Computed values

According to GFN1-xTB (tight binding), B1 AgCl (at 4 GPa) has an electron band mass of 0.67 mₑ. Experiment gives AgCl (Fm-3m) at ambient pressure an electron mass of 0.302 m_e.

According to DFT-LDA, tetragonal Ti₂CN [No. 123] has a V/N of 9 Å³/atom.

At the r2SCAN meta-GGA level, AuGa2 [Fm-3m] (+3% biaxial strain in the (001) plane, other dimensions held) shows an electrical resistivity at 300 K of 12 μΩ·cm. When unstrained AuGa2 (Fm-3m) is measured, the resistivity is 12.9 μΩ cm (293 K, quoted from Jan and Pearson).

At the r2SCAN meta-GGA level, omega-phase Ti shows an elastic stiffness coefficient c13 of 52.48 GPa, an elastic stiffness coefficient c33 of 269.6 GPa, an elastic stiffness coefficient c44 of 64.84 GPa, a ħω_p (directional average) of 2.704 eV, an in-plane Drude plasma frequency of 2.665 eV and a free-carrier plasma energy in the c direction of 2.780 eV. As measured, it has a C13 of 60.8 GPa (300 K, measured polycrystal stiffness), a C33 of 228.4 GPa (300 K, measured polycrystal stiffness) and a C44 of 70.5 GPa (300 K, measured polycrystal stiffness). As measured, Ti (P63/mmc) has a plasma energy of 2.52 eV (Drude fit by eye to infrared optical constants).

According to PET-OMAD-S (machine-learned potential), GaAlN2 [P4/mmm] has a bulk modulus B of 229 GPa.

At the HSE06 hybrid DFT level, trigonal In₂GaN₃ [No. 164] shows a computed Eg of 1.5 eV.

According to DFT-LDA, cubic LiZnP [No. 216] has a heat of formation of -0.6 eV/atom.

At the PET-OMat-S (machine-learned potential) level, clausthalite (PbSe) (+4.5% uniaxial strain along [001], other dimensions held) shows a ΔE vs. the undeformed cell of 16.91 meV per atom and an axial stress under uniaxial loading (tensile positive) of 3.686 GPa.

At the DFT (PBEsol) level, B2 RuAl [No. 221] (-1.5% biaxial strain in the (111) plane) shows an electrical resistivity at 300 K of 6 μΩ·cm. In experiments on unstrained RuAl (Pm-3m), the resistivity is 14.3 μΩ cm (polycrystal, 300 K, van der Pauw).

According to DFT-LDA, B1 RbI (at 2 GPa) has a bulk modulus B of 24 GPa. Experimentally, RbI (NaCl structure, Fm-3m) at ambient pressure has a bulk modulus of 11.08 GPa (298 K, from single-crystal elastic constants).

At the PET-MAD-S 1.6 (machine-learned potential) level, B3 BeTe shows a V/N of 23 Å³/atom.

At the r2SCAN meta-GGA level, tetragonal Ta₃Ru₂Al [No. 123] shows a heat of formation of -0.3 eV/atom.

At the DFT (PBE) level, GaAs shows a V/N of 24 Å³/atom. Measurements on it find a volume of 22.59 Å³/atom (diffraction).

According to GLLB-SC, tetragonal HgZn₂S₃ [No. 119] has a hole effective mass mh* harmonically averaged over directions of 0.343 mₑ.

According to DFT-LDA, rock-salt ZrC [Fm-3m] has an electronic density of states near the Fermi level (within about 0.2 eV) of 0.155 states/eV per atom and an average Fermi velocity of 5.522 10⁵ m/s.

At the r²SCAN+D3(BJ) level, hexagonal ordered Ge₀.₅Si₀.₅C [No. 187] (-2% uniaxial strain along [1-100]) shows an electron band mass of 0.46 mₑ.